ScAsTe(001) slab in P4/nmm
functional: DFT (r2SCAN)
surface energy per unit area: 0.16 J m⁻²

SbI3Br2Cl6 in P-1
functional: BSE on r2SCAN
Cl K-edge linear dichroism: 0.59 Mb
BSE core-exciton binding energy of the first Cl K-edge peak: 2.1 eV

BaSr3Mn4O12 in P-6m2
functional: Boltzmann equation in r2SCAN+U
remark: without scattering by spins
κ_lat anisotropy ratio (max/min) at 300 K from BTE calculations using r2SCAN with a Hubbard U correction: 1.30
lowest directional κ_L at 300 K (r2SCAN+U, phonon BTE): 2.84 W m⁻¹ K⁻¹
average lattice thermal conductivity at 300 K (r2SCAN+U): 3.12 W m⁻¹ K⁻¹

ordered Hf0.75Zr0.25N in Pm-3m, spin-orbit: if heavy
functional: Ziman's formula (on r2SCAN's electron-phonon coupling, with PBEsol's spin-orbit correction)
(1/ρ)(dρ/dT) of the phonon-limited resistivity at 300 K in r2SCAN with any SOC correction: 0.406 % per K

Al2Si2O7 in C2/c
functional: Slack's formula on r2SCAN's elastic constants
Slack-model lattice thermal conductivity κ_L at 300 K: 13.0 W m⁻¹ K⁻¹

NiCuSb2 in P-3m1
functional: DFT (r2SCAN)
net magnetization: 0.00 μB per atom

Tl3BO3 in P63/m
functional: r2SCAN+rVV10
volume: 19.3 Å^3/atom
experiment: volume = 20.09 Å³/atom (diffraction)

MgTi3N4 in Cmmm
functional: DFT (PBEsol)
Allen–Dynes logarithmic average frequency: 36.4 meV
λ_L (clean limit): 47 nm
clean-limit coherence length: 153 nm
spread of SC gap Δ(k) over the FS: 72 %
λ_ep⟨(ħω)²⟩: 1071 meV²